Computed values

In2 Mg1 Pb1 (space group P63/mmc, no. 194) by PBE (remark: doubtful: the k-mesh, or the interpolation on it, may be too coarse) → N(E) within ~0.2 eV of E_F 0.401 states/eV per atom
C1 Nb1 P1 W1 (space group Pmma, no. 51) by PBE → N(E) within ~0.2 eV of E_F 0.496 states/eV per atom
Nb1 S2 Se2 W1 (space group P3m1, no. 156), -2.4% biaxial strain in the (0001) plane, other dimensions held by LDA → calculated bandgap 0.00 eV
PZT 50/50 (space group P4mm, no. 99) by PBE → conduction-band effective mass 0.86 mₑ
HfTiO4 (space group P21212), +4.5% shear strain between [100] and [010] by LDA → calculated bandgap 2.69 eV; vs lab value: HfTiO4 (orthorhombic, Pbcn): optical gap = 3.42 eV (film, annealed, indirect allowed transition, XPS Hf:Ti 0.38:0.62, optical absorption)
Ca2 O6 Pb1 Ti1 (space group P4/mmm, no. 123) by r2SCAN → E_form -2.47 eV atom⁻¹
ZrCoH3 (space group Cmcm), +3% biaxial strain in the (001) plane, other dimensions held by PBE → average nearest-neighbor distance 1.774 angstrom, shortest bond length from Zr to its first coordination sphere 2.182 angstrom, maximum distance from Zr to its first-shell neighbors 2.245 angstrom
PbGe7 (space group P3m1) by SevenNet-0 (machine-learned potential) → cell volume per atom 26.3 A^3/atom
Cu1 Ga2 In1 O4 (space group P-6m2, no. 187) by PBEsol → C44 36.98 GPa, Hill-averaged Poisson ratio 0.308, polycrystalline longitudinal sound velocity 6.034 km/s, S-wave velocity of the polycrystalline material 3.176 km/s, Debye temperature derived from elastic moduli 464.2 K
Cu2 Ga1 O4 Sc1 (space group P-3m1, no. 164) by MACE-MPA-0 (machine-learned potential) → E_form -1.97 eV atom⁻¹
K2 Mo1 O6 Os1 (space group P4/mmm, no. 123) by vdW-DF-cx → N(E) within ~0.2 eV of E_F 0.289 states/eV per atom
Bi2S3 (space group R-3m) by r²SCAN+rVV10 → cell volume per atom 26.2 A^3/atom; vs lab value: Bi2S3 (Pnma): volume = 25.36 Å³/atom (diffraction)